Crystal; Symmetry; Case; Functional; Result; measured
huanzalaite (magnesium wolframate); -; substitutional Cu impurity at the Mg site, 12.5% Cu substitution; HISS; "computed widest gap in the density of states around EF 4.555 eV; computed highest occupied to lowest unoccupied eigenvalue gap 4.555 eV; net spin magnetisation per cell 1 μB; maximum site-projected spin moment 0.838 μB"; undoped MgWO4 (wolframite, monoclinic, P2/c): band gap 4.06 eV
In₂CdGeN₄; I4̄2m, no. 121; neutral Ge vacancy, 32 atoms per supercell; r2SCAN meta-GGA; "computed widest gap in the density of states around EF 0.347 eV; computed highest occupied to lowest unoccupied eigenvalue gap 0.347 eV"; -